crystal	space group	system	functional	remark	highest Γ-point phonon frequency [cm^-1]	lab value
Hg2AsCl	P3m1	-	MACE-MPA-0 (machine-learned potential)	without LO-TO splitting	186	-
ZrTiSi2	Pmmm	-	MACE-MPA-0 (machine-learned potential)	without LO-TO splitting	358	-
SrTiO3	P4mm	-0.8% biaxial strain in the (001) plane	MACE-MPA-0 (machine-learned potential)	without LO-TO splitting	562	unstrained SrTiO3 (cubic perovskite, Pm-3m): highest zone-centre phonon = 546.1 cm⁻¹ (single crystal, 300 K, FTIR reflectivity)
Mg3ZnO4	Cmmm	-2.4% uniaxial strain along [010], other dimensions held	PET-OMat-S (machine-learned potential)	without LO-TO splitting	569	-
bismuth chloride	-	isolated sheet	GGA-PBE	without LO-TO splitting	240	-
BiSbSe2Te	-	isolated sheet	GGA-PBEsol	without LO-TO splitting	189	-
Al5P4As	Imm2	-2% uniaxial strain parallel to [100]	GGA-PBEsol	without LO-TO splitting	447	-
zirconium diselenide	-	isolated sheet	GGA-PBEsol	without LO-TO splitting	257	-
pyrochlore Hg2Nb2O7	-	-0.5% (001) biaxial strain	MACE-MPA-0 (machine-learned potential)	without LO-TO splitting	817	-
PbF4	I4/mmm	at 2 GPa	PBE+D3(BJ)	without LO-TO splitting	585	-
α-SnO	P4/nmm	+3% biaxial strain in the (001) plane, other dimensions held	DFT-LDA	without LO-TO splitting	414	-
Pb3S2Se	Immm	-0.75% uniaxial strain parallel to [100]	PET-MAD-S 1.6 (machine-learned potential)	without LO-TO splitting	202	-
Li4Cl3Br	C2/m	-	MACE-MPA-0 (machine-learned potential)	without LO-TO splitting	375	-
GeSi3	P-4m2	-	GFN1-xTB (tight binding)	without LO-TO splitting	436	Si0.75Ge0.25 (diamond-type random alloy, Fd-3m): highest zone-centre phonon = 502 cm⁻¹ (film, 300 K, Raman scattering)
rock-salt indium phosphide	-	-	PET-MAD-S 1.6 (machine-learned potential)	without LO-TO splitting	159	InP (F-43m): highest zone-centre phonon = 304 cm⁻¹ (at room temperature, by Raman scattering, on a single crystal)
MoNi	P4/mmm	-0.8% biaxial strain in the (001) plane	GGA-PBEsol	without LO-TO splitting	254	-
rock-salt sodium bromide	-	-	AM05	without LO-TO splitting	125	NaBr (Fm-3m): highest zone-centre phonon = 135 cm⁻¹ (film, far-infrared transmission)
2H-germanium	-	+3% strain along [11-20], no Poisson relaxation	GGA-PBE	without LO-TO splitting	269	unstrained Ge (4-layer polytype, P63/mmc): highest zone-centre phonon = 299 cm⁻¹ (powder, Raman)
Ni2NCl	P3m1	-	PET-OMat-S (machine-learned potential)	without LO-TO splitting	695	-
InGaP2	R3m	using the InGaAs2 cell parameters	GGA-PBEsol	without LO-TO splitting	299	unstrained InGaP2 (alloy, F-43m): highest zone-centre phonon = 372 cm⁻¹ (infrared transmission)
FeCo2Ni4Cu	Pmm2	-	EAM (force field)	without LO-TO splitting	312	-
TaW2Mo	Pmmm	-	PET-MAD-S 1.6 (machine-learned potential)	without LO-TO splitting	223	-
K4ZnP2	R-3m	+1.5% (0001) biaxial strain	GGA-PBEsol	without LO-TO splitting	413	unstrained K4ZnP2 (R-3m): highest zone-centre phonon = 415 cm⁻¹ (powder, far-infrared absorption)
zinc-blende CdSe	F-43m	-	PET-OMat-S (machine-learned potential)	without LO-TO splitting	155	zone-centre TO phonon = 169 cm⁻¹ (zincblende, 300 K)